First-principles data

compound	symmetry	system	functional	remark	calculated direct band gap [eV]	experiment
CrSc<sub>3</sub>O<sub>6</sub>	#148	-	DFT-PBEsol	-	1.97	-
cubic caesium calcium chloride	-	structure relaxed with r2SCAN+rVV10	QSGW with the vertex	-	9.10	-
monoclinic potassium chlorate(V)	-	-	DFT-r2SCAN	-	5.95	band gap 8.0 eV (reflection and photoemission yield spectra)
iron thiophosphate	#12	-	PBE+D3	D3 may have made this false	0.35	-
ZnCs2Ge3S8	P2_1/c	-	PBE0	it relaxed far from the starting structure	4.14	-
CuBaTeF	#129	-	PBE0	-	2.67	band gap 2.3 eV (298 K, bulk sample)
β-trigermanium tetranitride	#176	-	DFT-PBE	-	1.84	-
T′-neodymium copper oxide	-	-	LAK	4f levels left out	1.12	-